DFT results

At the r2SCAN+D3(BJ) level, epsilon-indium monoselenide (uniaxial ε_[112̄0] = +1.5%, ε_⊥ = 0) shows a ⟨d_NN⟩ of 2.648 Å, a minimum first-shell distance around In of 2.647 Å and a distance from In to its farthest first-shell neighbor of 2.789 Å. According to Stillinger-Weber (force field), Cd3HgS2Se2 (R3m) has a bulk modulus of 57 GPa. At the r2SCAN+SOC level, CdIn2GeSbAs3 (Cm) (+0.75% uniaxial strain along [010]) shows a calculated bandgap energy of 0.00 eV. At the vdW-DF2 level, tetragonal RuCuGa₂ (P4/mmm) (using the RuIrGa₂ cell parameters) shows a DOS within ~0.2 eV of E_F of 0.502 states/eV per atom. According to PET-OMat-S (machine-learned potential), tetragonal Ti₂ZrRh (P4/mmm) has a stiffness matrix element C44 of 61.02 GPa, a VRH Poisson's ratio of 0.327, a longitudinal sound velocity v_l (polycrystalline) of 5.173 km/s, a S-wave velocity of the polycrystalline material of 2.621 km/s and a Debye temperature from elastic wave velocities of 337.9 K. According to N12, trigonal B₂NP (P3m1) (+3% biaxial strain parallel to (101̄0)) (remark: without LO-TO splitting) has a highest-frequency Γ mode without LO–TO splitting of 898 cm^-1. According to PBEsol, trigonal SrMg₂P₂O₈ (P3̄) has a mean long-wavelength refractive index of 1.571 and an optical anisotropy Δn (n_e − n_o) of 0.003. According to MACE-MPA-0+D3(BJ) (machine-learned potential), rhombohedral HgHfF₆ (R3̄) (remark: doubtful: it relaxed to a cell whose proportions differ from the given one's by over 8%) has a V/N of 16.8 Å³/atom. According to HSE06, orthorhombic Al₃N₂P (Imm2) (-1.6% biaxial strain parallel to (001)) has a calculated bandgap energy of 0.30 eV. At the vdW-DF-cx level, orthorhombic Sb₂Te₂Se (Immm) shows a formation energy per atom of -0.11 eV per atom. According to LDA, La2O2Se (P-3m1) (at 2 GPa) has a V/N of 19.3 Å³/atom. In experiments on La2O2Se (P-3m1) at ambient pressure, the volume is 20.44 Å³/atom (diffraction). According to WC, triclinic ordered Zn₀.₅Cd₀.₅Se₀.₂₅S₀.₇₅ (P1) has a calculated bandgap energy of 1.04 eV. At the PBEsol level, orthorhombic Ca₃MnCuO₅ (Imm2) shows a calculated bandgap energy of 0.00 eV. According to OFR2, tetragonal AgCd₂InSe₄ (I4̄2m) has an orientationally averaged effective hole mass (harmonic average) of 0.145 m_e. At the PBEsol level, LaIr3Pt2 (P6/mmm) shows an in-plane ρ_0 × λ (⊥ c) of 9.532 10⁻¹⁶ Ω m², a ρλ along the c-axis of 10.68 10⁻¹⁶ Ω m², a VRH Poisson's ratio of 0.307, a longitudinal sound velocity v_l (polycrystalline) of 4.639 km/s, a S-wave velocity of the polycrystalline material of 2.446 km/s and a Debye temperature from elastic wave velocities of 312.3 K. At the r2SCAN+D3(BJ) level, ScAlTa2O8 (Imm2) shows an orientationally averaged effective hole mass (harmonic average) of 1.995 m_e. At the WC level, tetragonal CaZnRuSi₂ (I4̄m2) shows a calculated bandgap energy of 0.00 eV. According to LDA, orthorhombic ordered YSc₀.₅In₀.₅N₂ (Pmmm) has an effective mass of electrons of 0.21 m_e. According to r2SCAN, orthorhombic cadmium orthosilicate (Cd₂SiO₄) (Pbam) has a V/N of 10.8 Å³/atom. At the r2SCAN+D3(BJ) level, monoclinic MgNbVO₂F₈ (Cm) (+2.4% [100] uniaxial strain) (remark: without LO-TO splitting) shows a highest-frequency Γ mode without LO–TO splitting of 1122 cm^-1. At the r2SCAN level, Ag2AsPN4 (I-4) (remark: doubtful) shows an orientationally averaged effective hole mass (harmonic average) of 1.482 m_e. According to PBEsol, cubic calcium hexafluorozirconate (+0.8% biaxial strain parallel to (001)) has an E_strain of 1.221 meV atom⁻¹ and an average in-plane stress (tensile positive) of 1.235 GPa. According to HSE06, Ba2SnSbO6 (Fm-3m) has a DOS within ~0.2 eV of E_F of 0.075 states/eV per atom. At the HSE06 level, monoclinic ordered Sr₀.₅Ca₀.₅AlSiO₄F (C2) (-2.25% biaxial strain parallel to (010)) shows a calculated lowest direct band-gap energy E_dir of 7.375 eV.